Simulation summary

compound & symmetry & system & method & remark & result & experiment \\
\hline
orthorhombic MgHg$_4$SeTe$_4$ & #44 & (100) face, 9.1 Å film & DFT (LDA) & - & EA 4.54 eV & - \\
monoclinic Hf$_2$TiSe$_4$Te$_2$ & #12 & isolated sheet, 1 layer & r2SCAN+D3(BJ) & - & mean nearest-neighbour (NN) spacing 2.658 angstrom; out-of-plane distance between the outermost atoms 3.643 angstrom; unit cell dimension a 3.758 angstrom; lattice constant b 19.55 angstrom & - \\
trigonal Ni$_3$Au$_2$CuSn$_6$ & #162 & - & r2SCAN+rVV10 & - & electronic density of states near the Fermi level (within about 0.4 eV) 0.406 states/eV per atom & - \\
hexagonal YNi$_2$Ge & #194 & (10$\bar{1}$0) face, 10.5 Å film & DFT (r2SCAN) & - & surface energy γ 1.98 J/m^2 & - \\
tetragonal MnFe$_8$Co$_3$Ni$_4$ & #99 & - & DFT (r2SCAN) & doubtful: it includes the strain energy of another functional's geometry & ΔE$_f$ 0.04 eV/atom & - \\
rhombohedral CrI$_3$ & #148 & - & r2SCAN+rVV10 & - & maximum spin magnetic moment on a single atom 3.173 μ_B; orbital moment of the most magnetic element 0.058 μ_B & ordered moment 3 μB (for Cr, 4 K, neutron powder diffraction) \\
monoclinic VCo$_5$ & #12 & - & DFT (r2SCAN) & doubtful & ΔE$_f$ -0.02 eV/atom & - \\
monoclinic Hf$_3$Zr$_2$S$_8$Te$_2$ & #8 & isolated sheet, 2 layers & HSE12 & - & calculated energy gap 0.76 eV & - \\